1. SrCa2AlO4F (I4/mcm): PBEsol ΔSCF, scaled to measurement energy of Ce³⁺'s lowest 4f-5d absorption 3.14 eV, energy of Ce³⁺'s 5d-4f emission 2.98 eV
2. lanthanum oxyiodide (P4/nmm): PBEsol ΔSCF, scaled to measurement energy of Ce³⁺'s lowest 4f-5d absorption 3.31 eV, energy of Ce³⁺'s 5d-4f emission 3.11 eV